DFT results

When the TiP-type HfAs (11-20) surface (3.8 Å thick layer) is calculated with MACE-MPA-0 (machine-learned potential), the surface energy is 1.04 J/m^2. We ran DFT (PBEsol) on the fcc rhodium (001) surface (3.8 Å thick layer) and found that its mean nearest-neighbour (NN) spacing is 2.575 Å, its slab thickness between the outermost nuclei is 1.744 Å and its min. internuclear distance is 2.575 Å. Measurements on Cd (phase not stated) find a mean surface energy of 0.67 J/m² (573 K). When the hcp cadmium (10-10) surface (10.2 Å thick layer) is calculated with WC (remark: doubtful: it includes the strain energy of another functional's geometry), the surface energy is 0.50 J/m^2. We ran DFT (PBE) on the (010) surface of HfZrNbN3 (Imm2) (4.5 Å film) and found that its work function is 2.74 eV. We ran SevenNet-0 (machine-learned potential) on Ge$_{2}$SnN$_{4}$ (Cc) and found that its volume is 12.9 Å³/atom. When the (110) surface of PtPdAuIn (Pmm2) (9.5 Å film) is calculated with DFT (PBE), the mean nearest-neighbour (NN) spacing is 2.796 Å, the slab thickness between the outermost nuclei is 7.597 Å and the min. internuclear distance is 2.742 Å. When Cs2Mg2Br3I3 (Pm) is calculated with MACE-MPA-0 (machine-learned potential), the enthalpy of formation is -1.62 eV atom⁻¹. When Hf2ZrTiO8 (P1) is calculated with DFT (PBE), the calculated energy band gap is 3.20 eV. We ran PBE+D3(BJ) on a Nb-on-Mo substitution (NbMo) in MoWSSe$_{3}$ (P3m1) (1 of 4 replaced) and found that its ΔE$_{sub}$ is -0.67 eV. We ran rev-vdW-DF2 on 1T'-molybdenum ditelluride and found that its near-Fermi-level density of states (DOS, window half-width ≈ 0.4 eV) is 0.380 states/eV per atom. We ran RPBE on a neutral vacant Mg site (VMg) (site 2 of 4) in ZnMg$_{7}$S$_{8}$ (Cmmm) (32-atom simulation cell) (remark: doubtful: the moment doesn't fit the electron count, so bands are partly filled on this k-mesh) and found that its calculated width of the largest electronic gap close to E$_{F}$ is 2.175 eV and its calculated energy of the lowest unoccupied state relative to the highest occupied state is 0.000 eV. We ran HSE03 on a two-dimensional crystal of arsenic triselenide (C2/m) (2L) and found that its electron affinity (EA) is 4.35 eV. We ran SevenNet-l3i5 (machine-learned potential) on a neutral vacant Mn site (VMn) in Mn$_{3}$Ge (Pm-3m) (Mn-rich case, periodic cell with 32 atoms) and found that its formation energy E$_{f}$ is 0.92 eV. We ran DFT (PBEsol) on FeLa$_{2}$O$_{2}$S$_{2}$ (C2/m) and found that its lattice parameter along the a axis is 11.04 Å, its lattice constant b is 3.882 Å, its c is 6.778 Å, its ρ is 5.727 g cm⁻³, its mean nearest-neighbour (NN) spacing is 2.251 Å and its β (conventional cell) is 120.9 °. When YRh5 (P6/mmm) is calculated with DFT (PBE), the enthalpy of formation is -0.30 eV atom⁻¹. When a two-dimensional crystal of ZrHf$_{2}$S$_{6}$ (C2/m) (1L) is calculated with PET-OMAD-S+D3(BJ) (machine-learned potential), the enthalpy of formation is -1.56 eV atom⁻¹. As measured, SiO2 (amorphous) has an electron affinity of 0.9 eV (298 K). When the silica (100) surface (P2$_{1}$) (4.4 Å thick layer) is calculated with HSE06@PBE, the electron affinity (EA) is 2.36 eV. When HgHfO$_{3}$ (R32) is calculated with DFT (PBEsol) (remark: doubtful: the gap is so narrow that the bands may be inverted), the electron effective mass is 0.10 m0. We ran DFT (PBEsol) on Ta$_{6}$ZrC$_{7}$ (R-3m) and found that its near-Fermi-level density of states (DOS, window half-width ≈ 0.4 eV) is 0.295 states/eV per atom. We ran DFT (PBE) on a La-on-Cd substitution (LaCd) in Pt$_{3}$Cd (Pm-3m) (1 of 8 replaced) and found that its near-Fermi-level density of states (DOS, window half-width ≈ 0.4 eV) is 0.766 states/eV per atom. When the (11-20) surface of BeGePAs (R3m) (7.5 Å film) is calculated with DFT-LDA, the E$_{vac}$ − E$_{VBM}$ is 5.18 eV. When the (010) surface plane of lautite (CuAsS) (5.6 Å thick layer) is calculated with DFT (PBEsol), the surface energy is 0.50 J/m^2. When a Pd-on-Pt substitution (PdPt) in NiPtCo (P4/nmm) (25% Pd-doped) is calculated with DFT (PBEsol), the lattice parameter along the a axis is 2.625 Å, the c is 10.49 Å, the average bond length at the dopant site (12 nearest neighbors) is 2.618 Å and the ΔV$_{atom}$/V$_{atom}$ is -0.413 %. We ran DFT (PBE) on ZrHf$_{2}$GeSi$_{2}$N$_{8}$ (C2) (remark: doubtful: the cell and its end members may not have kept one structure) and found that its ΔH$_{mix}$ relative to HfGeSiN$_{4}$ (I212121) and HfZrSiN$_{4}$ (I212121) is 26.97 meV atom⁻¹. We ran DFT (PBE) on the AlSc$_{2}$ (11-20) surface (P6$_{3}$/mmc) (4.9 Å thick layer) and found that its calculated energy band gap is 0.00 eV. When a (10-10) film of GaN (about 14 Å thick) is calculated with HSE06@PBE, the electron affinity (EA) is 3.65 eV. When In$_{8}$Cu$_{2}$AuAg (P422) is calculated with r2SCAN+rVV10, the near-Fermi-level density of states (DOS, window half-width ≈ 0.4 eV) is 0.334 states/eV per atom. We ran PBE+D3(BJ) on a two-dimensional crystal of Bi$_{4}$Sb$_{2}$Se$_{3}$Te$_{6}$ (Cm) (2L) and found that its calculated energy band gap is 0.44 eV. We ran DFT (PBEsol) on Al$_{2}$GaIn$_{2}$P$_{5}$ (Cm) and found that its calculated width of the largest electronic gap close to E$_{F}$ is 1.108 eV and its calculated energy of the lowest unoccupied state relative to the highest occupied state is 1.108 eV. When Ge$_{2}$SeTe (P2$_{1}$/m) is calculated with rev-vdW-DF2, the lattice parameter along the a axis is 4.258 Å, the lattice constant b is 4.089 Å, the c is 11.81 Å, the ρ is 5.716 g cm⁻³, the mean nearest-neighbour (NN) spacing is 2.690 Å and the β (conventional cell) is 96.13 °. Measurements on C (Fmmm) find a highest zone-centre phonon of 1584 cm⁻¹ (nanostructure, Raman). We ran rVV10 on C (Fmmm) (remark: without LO-TO splitting) and found that its highest phonon wavenumber at q = 0 (without LO–TO splitting) is 1543 cm-1. Measurements on HfTiO4 (orthorhombic, Pbcn) find an optical gap of 3.42 eV (film, annealed, indirect allowed transition, XPS Hf:Ti 0.38:0.62, optical absorption). We ran DFT (PBE) on the (100) surface of HfTiO4 (I-4m2) (5.8 Å film) and found that its calculated energy band gap is 2.62 eV.